DFT results

| formula | space group | case | functional | remark | result | measured |
|---|---|---|---|---|---|---|
| barium carbide | C2/c, no. 15 | - | DFT-PBEsol | - | calculated lowest direct bandgap 2.030 eV | - |
| YLuCd2P2O2 | P2/m | - | hybrid DFT (HSE06) | - | calculated lowest direct bandgap 1.494 eV; median photon energy of the optical transitions 5.255 eV | - |
| Rb2TeAt6 | I4/m | - | hybrid DFT (HSE06) | - | calculated lowest direct bandgap 1.944 eV; orientationally averaged effective hole mass (harmonic average) 0.776 m_e | - |
| RbClF6 | R-3m | - | DFT (r2SCAN) | - | calculated lowest direct bandgap 3.463 eV | - |
| Na2UF8 | I4/mmm | +2.4% biaxial strain in the (001) plane | DD-r2SCANH | - | calculated lowest direct bandgap 8.393 eV | - |
| wolframite-type gallium tantalate | P2/c, no. 13 | +2% biaxial strain in the (001) plane | r2SCANh | - | calculated lowest direct bandgap 5.117 eV | - |
| C$_{10}$H$_{10}$Cl$_2$HgN$_6$O$_2$ | P-1, no. 2 | at 6 GPa | rVV10 | - | calculated lowest direct bandgap 1.681 eV | - |
| CsIO3 | R3m | -1.6% biaxial strain in the (0001) plane | DFT (r2SCAN) | doubtful: two programs disagree under PBEsol | calculated lowest direct bandgap 3.305 eV | unstrained CsIO3 (R3m): band gap 4.2 eV (powder) |
| ScIn3AlN5 | Imm2 | +3% biaxial strain in the (001) plane, other dimensions held | DFT (LDA) | - | calculated lowest direct bandgap 0.625 eV | - |
| lithium aluminum selenide | I-42d, no. 122 | -1.6% uniaxial strain along [100] | TASK | - | calculated lowest direct bandgap 4.695 eV | unstrained LiAlSe2 (Pna21): band gap 3.6 eV (powder, optical band gap) |
| BaIn2O4 | R-3m | on the lattice of BaBi2O4 | HSE06+D3 | - | calculated lowest direct bandgap 2.052 eV; G$_H$ 21.04 GPa; VRH Young's modulus 50.50 GPa; stiffness matrix element C11 42.43 GPa; stiffness matrix element C12 3.96 GPa; stiffness matrix element C13 18.13 GPa | unstrained BaIn2O4 (monoclinic, P21/c): band gap 2.8 eV (powder, diffuse reflectance) |
| SbAs5S3Se6 | Cm | -3% uniaxial strain along [100] | HSEsol | - | calculated lowest direct bandgap 0.849 eV | - |